Calculated properties

When D019 Ni3Sn is calculated with OFR2, the atomic volume is 12.4 Å3/atom. Measurements on it find a volume of 12.89 Å³/atom (diffraction). When As2Te2Se in R-3m, no. 166 is calculated with r2SCAN+D4, the bulk modulus B0 is 33 GPa.